DFT results

HfTi2NbO8 (Cmmm, #65) by DFT-PBEsol => volume 11.2 Å³ per atom
In2PSb (R3m, #160), at 2 GPa by CHGNet 0.3.0 (machine-learned potential) (remark: doubtful: it relaxed to a cell whose proportions differ from the given one's by over 8%) => volume 29.2 Å³ per atom
2H delafossite copper gallium oxide, +1.6% biaxial strain in the (0001) plane, other dimensions held by GW (G₀W₀@PBEsol) => calculated smallest direct gap 2.487 eV [experiment: unstrained CuGaO2 (Pna21): band gap 1.47 eV (powder, diffuse reflectance absorption edge)]
Sn4C3Ge (P3m1) by vdW-DF-cx => formation energy 0.80 eV per atom
WSe3 (tungsten triselenide) (P-421m, #113) by HSE06@PBE => calculated smallest direct gap 1.783 eV
Zn2SSe (P-4m2, #115) by PET-MAD-S 1.6 (machine-learned potential) => lowest optical phonon at the zone centre (negative if imaginary) 85.22 cm⁻¹
NaCuSe (P4/nmm, #129) by WC => formation energy -0.60 eV per atom
AgCuS (silver copper sulfide) (Pnma, #62), +1.5% uniaxial strain along [010], other dimensions held by WC => calculated smallest direct gap 0.703 eV [experiment: unstrained AgCuS (room-temperature orthorhombic (beta), Cmc21): band gap 0.9 eV (optical diffuse reflectance)]
KScSn2O6 (Pmm2, #25) by LAK => volume 13.8 Å³ per atom
ScB3N4 (Imm2), on the lattice of AlB3N4 by DFT-r2SCAN => density of states within about 0.2 eV of the Fermi level 0.141 states/eV per atom
Ti4ZnGeC2 (P-6m2) by vdW-DF2 => volume 14.6 Å³ per atom
Sn2SeTe (Cm, #8), on the lattice of Ge2SeTe by DFT-PBEsol => density of states within about 0.4 eV of the Fermi level 0.182 states/eV per atom
YTaAg3Ga3 (P-4m2, #115), +1.5% biaxial strain in the (110) plane, other dimensions held by DFT-PBE (remark: doubtful) => density of states within about 0.2 eV of the Fermi level 0.512 states/eV per atom
Sc3GaN4 (R-3m, #166) by SevenNet-l3i5 (machine-learned potential) => volume 11.1 Å³ per atom
Co2Au (P63/mmc, #194), at 6 GPa by DFT-PBEsol => net magnetic moment 1.16 μB per atom
FeVO4 (ferric vanadate) (Cmmm, #65), at 15 GPa by DFT-PBE => net magnetic moment 0.25 μB per atom